With r²SCAN, we obtain for HgZn$_{2}$Te$_{3}$ (Imm2) a lowest zone-center optical phonon frequency (negative if imaginary) of 30.31 cm^-1.
Calculations on Ga$_{2}$SbSe$_{4}$ (I4/m) (at the lattice parameters of Ga$_{2}$SbS$_{4}$) with PET-OMAD-S (machine-learned potential) yield a lowest zone-center optical phonon frequency (negative if imaginary) of -69.01 cm^-1.
With GGA-PBEsol, we obtain for Sr$_{2}$MnO$_{2}$Cl$_{2}$ (I4/mmm) (uniaxial strain ∥ [001]: +1.6%) a lowest zone-center optical phonon frequency (negative if imaginary) of 84.08 cm^-1.
Calculations on LuScCu$_{2}$O$_{2}$Se$_{2}$ (P4mm) with GGA-PBEsol yield a lowest zone-center optical phonon frequency (negative if imaginary) of 50.26 cm^-1.
Calculations on In$_{3}$GaAlSb$_{5}$ (R3m) with r²SCAN yield a lowest zone-center optical phonon frequency (negative if imaginary) of 28.52 cm^-1.
Calculations on AgZn$_{2}$I$_{5}$ (P1) (under an applied pressure of 4.5 GPa) with GGA-PBEsol yield a lowest zone-center optical phonon frequency (negative if imaginary) of 33.46 cm^-1, a one-third of the trace of the high-frequency dielectric tensor of 6.449 and a long-wavelength refractive index n$_{∞}$ averaged over polarisation directions of 2.539.
With r2SCAN+D3(BJ), we obtain for 4H-ZnS (strained +6.75% in shear between [1-100] and [11-20]) a lowest zone-center optical phonon frequency (negative if imaginary) of 54.07 cm^-1, a one-third of the trace of the high-frequency dielectric tensor of 5.440 and a long-wavelength refractive index n$_{∞}$ averaged over polarisation directions of 2.332. Experiment gives unstrained ZnS (phase not stated) an electronic permittivity of 5.2 and a refractive index of 2.356 (298 K).
With PET-OMat-S (machine-learned potential), we obtain for CrNiSe2 (P-31m) (remark: not the ground state) a lowest zone-center optical phonon frequency (negative if imaginary) of 60.91 cm^-1.
Calculations on Ti2AgPtGa2 (P-6m2) with GGA-PBEsol yield a lowest zone-center optical phonon frequency (negative if imaginary) of 83.11 cm^-1.
With rVV10, we obtain for 3R-MoSe$_{2}$ (R3m) a lowest zone-center optical phonon frequency (negative if imaginary) of 157.9 cm^-1.
Calculations on CsGaTe$_{2}$ (C2) with GGA-PBEsol yield a lowest zone-center optical phonon frequency (negative if imaginary) of 20.70 cm^-1, a one-third of the trace of the high-frequency dielectric tensor of 4.864 and a long-wavelength refractive index n$_{∞}$ averaged over polarisation directions of 2.205.
Calculations on Cu$_{2}$ZrBi$_{2}$ (P-3m1) with SOGGA11 (remark: doubtful: it relaxed to a cell whose proportions differ from the given one's by over 8%) yield a lowest zone-center optical phonon frequency (negative if imaginary) of -49.86 cm^-1.
Calculations on In3GaAsSb3 (R3m) (on the lattice of In3GaPSb3) with GGA-PBEsol yield a lowest zone-center optical phonon frequency (negative if imaginary) of 26.53 cm^-1.
Calculations on TeO$_{2}$ (C2) ((100) plane strained biaxially by +1.5%) with r²SCAN yield a lowest zone-center optical phonon frequency (negative if imaginary) of 98.86 cm^-1, a one-third of the trace of the high-frequency dielectric tensor of 4.469 and a long-wavelength refractive index n$_{∞}$ averaged over polarisation directions of 2.114. In experiments on unstrained TeO2 (alpha, tetragonal paratellurite, P41212), the electronic permittivity is 5.38 (single crystal, along c, 300 K, FT-IR reflectance). In experiments on unstrained TeO2 (amorphous), the refractive index is 2.2 (at 589 nm).
With r²SCAN, we obtain for Sr$_{2}$CaO$_{3}$ (P-3m1) ((0001) plane strained biaxially by +1%) a lowest zone-center optical phonon frequency (negative if imaginary) of 99.60 cm^-1, an average κ$_{L}$ at 300 K of 7.093 W/m·K, a phonon thermal conductivity perpendicular to the c-axis at 300 K of 7.168 W/m·K, a c-axis lattice thermal conductivity at 300 K of 6.942 W/m·K and a direction-averaged lattice contribution to the thermal conductivity at 300 K with every element isotopically pure of 7.118 W/m·K.
Calculations on Xe (P6$_{3}$/mmc) (under an applied pressure of 1.5 GPa) with HSE06+D3 yield a lowest zone-center optical phonon frequency (negative if imaginary) of 26.71 cm^-1.
With r²SCAN, we obtain for Ba$_{2}$PdGa (R3m) a lowest zone-center optical phonon frequency (negative if imaginary) of 39.57 cm^-1.
Calculations on Na5H3F2 (C2/m) with PET-MAD-S 1.6 (machine-learned potential) yield a lowest zone-center optical phonon frequency (negative if imaginary) of 128.3 cm^-1.
With GGA-PBEsol, we obtain for Cu$_{5}$Ge (Cmmm) (at the lattice parameters of Cu$_{5}$Si) a lowest zone-center optical phonon frequency (negative if imaginary) of 145.8 cm^-1.
Calculations on MoNiAl2 (Fm-3m) with BEEF-vdW yield a lowest zone-center optical phonon frequency (negative if imaginary) of 183.7 cm^-1.
With PET-OMAD-S (machine-learned potential), we obtain for BeMgSi$_{2}$As$_{4}$ (I-42m) (at the lattice parameters of BeMgGe$_{2}$As$_{4}$) a lowest zone-center optical phonon frequency (negative if imaginary) of 92.57 cm^-1.
With GGA-PBEsol, we obtain for K$_{2}$RuClBr$_{5}$ (I4mm) a lowest zone-center optical phonon frequency (negative if imaginary) of -25.45 cm^-1.
With HSE, we obtain for LaMo2Ge2C (P4/mmm) a lowest zone-center optical phonon frequency (negative if imaginary) of 124.2 cm^-1.
Calculations on Al4CO4 (Cmc21) (+2% uniaxial strain along [010]) with r²SCAN yield a lowest zone-center optical phonon frequency (negative if imaginary) of 155.8 cm^-1, a one-third of the trace of the high-frequency dielectric tensor of 3.134 and a long-wavelength refractive index n$_{∞}$ averaged over polarisation directions of 1.770. Measurements on unstrained Al4CO4 (orthorhombic) find a refractive index of 1.985 (at 589 nm, least principal value).
With MACE-MPA-0 (machine-learned potential), we obtain for BaLaZn$_{3}$In (P3m1) a lowest zone-center optical phonon frequency (negative if imaginary) of 55.22 cm^-1.
With GGA-PBEsol, we obtain for Na$_{2}$Pd$_{3}$O$_{4}$ (Immm) (uniaxial strain ∥ [001]: -1%) a lowest zone-center optical phonon frequency (negative if imaginary) of 77.00 cm^-1.
Calculations on Sc$_{2}$GeSb$_{2}$Te$_{7}$ (P-3m1) ((0001) plane strained biaxially by +1%) with r2SCAN+rVV10 yield a lowest zone-center optical phonon frequency (negative if imaginary) of 14.02 cm^-1.
Calculations on Be$_{6}$S$_{5}$O (P31m) ((0001) plane strained biaxially by +0.8%) with GGA-PBEsol yield a lowest zone-center optical phonon frequency (negative if imaginary) of 171.0 cm^-1, a one-third of the trace of the high-frequency dielectric tensor of 5.323, a long-wavelength refractive index n$_{∞}$ averaged over polarisation directions of 2.307 and a birefringence (n$_{e}$ − n$_{o}$) of 0.023.
Calculations on Y$_{6}$Zn$_{3}$AlGa$_{2}$ (Immm) (uniaxial strain ∥ [001]: +1.2%) with PET-OMat-S (machine-learned potential) yield a lowest zone-center optical phonon frequency (negative if imaginary) of 58.07 cm^-1.
Calculations on Ni$_{2}$CuAl (I4/mmm) ((001) plane strained biaxially by +0.5%) with HSE yield a lowest zone-center optical phonon frequency (negative if imaginary) of 194.4 cm^-1.
With HSE, we obtain for AgZnAlTe$_{3}$ (Cm) a lowest zone-center optical phonon frequency (negative if imaginary) of 37.79 cm^-1.
With N12, we obtain for CuMgPtSb (F-43m) a lowest zone-center optical phonon frequency (negative if imaginary) of 74.92 cm^-1.